Simulation summary

Compound, Space group, experiment, Functional, Calculated energy gap [eV]
β-CuCNS, R3m, "band gap 3.6 eV (beta, hexagonal (rhombohedral), powder, UV-visible absorption)", GW (G0W0@PBEsol), 3.11